{"formula": "SrHg₂F₆", "sg": "P3̄m1", "case": "element: F, temperature: 800, vacancies: 0", "xc": "PET-MAD, by classical dynamics", "base-10 logarithm of the tracer self-diffusion coefficient of fluorine (or an upper bound on it) in the perfect lattice at 800 K, from molecular dynamics with a universal machine-learning potential [cm²/s]": -5.11, "log10 of the F-ion conductivity (or its upper bound) at 800 K in the defect-free crystal from MD with a universal machine-learning potential [S/cm]": 0.19, "activation energy of fluorine self-diffusion in the pristine crystal from universal-potential molecular dynamics [eV]": 0.38}
{"formula": "Lu₃SbSe₆", "sg": "Fdd2", "xc": "r2SCAN+rVV10", "volume [Å^3/atom]": 27.3}
{"formula": "magnesium-doped c-GaN with a doping level of 10^15 cm⁻³, grown in 10^−1 bar of hydrogen at 960 °C (anion share 1) and post-annealed at 800 °C", "xc": "r2SCAN", "remark": "hydrogen from H2 or its compound with the anion, whichever gives it the lower chemical potential", "Fermi level EF at T = 300 K [eV]": 0.297, "acceptor ionization energy [eV]": 0.127}
{"formula": "HoWSiB₂", "sg": "P2₁/m", "case": "H at an interstitial site", "xc": "r²SCAN", "remark": "4f moments left out", "binding energy of a single interstitial H atom [eV]": -0.25, "relaxation volume of one H interstitial [Å³]": 0.6, "difference in total cell magnetic moment (with minus without one interstitial H atom) [μB]": 0.00}
{"formula": "BaInGeH", "sg": "P3m1", "xc": "r2SCAN+rVV10", "ΔHf [eV/atom]": -0.59}
{"formula": "CsRb₃Zn₂O₄", "sg": "Cm", "xc": "GGA-PBE", "volume [Å^3/atom]": 20.9}
{"formula": "NpAuPb", "sg": "F4̄3m", "xc": "GGA-PBE", "ΔHf [eV/atom]": -0.05}
{"formula": "Cu₃Ga", "sg": "P6₃/mmc", "xc": "r²SCAN", "ΔHf [eV/atom]": -0.11}
{"formula": "YAuTe₂", "sg": "C2/m", "xc": "r2SCAN+rVV10", "ΔHf [eV/atom]": -0.91}
{"formula": "In(SeO₄)(OH)", "sg": "P1̄", "xc": "r²SCAN", "density [g cm⁻³]": 4.27, "energy above the convex hull of competing phases [meV atom⁻¹]": -17, "E_coh [eV/atom]": 3.83}
{"formula": "H–Si(O)–S–Si–Cl dimers at +0.5% strain", "xc": "GGA-PBE", "steric and strain contribution to the energy [eV per dimer]": 1.24, "ionisation energy [eV]": 5.47}
{"formula": "Th₅Sn₃", "sg": "I4/mcm", "xc": "GGA-PBE", "ΔHf [eV/atom]": -0.44, "experimental value": "Th5Sn3 (P63/mcm): formation enthalpy = -510 kJ/mol (give or take 0.021, by direct synthesis calorimetry)"}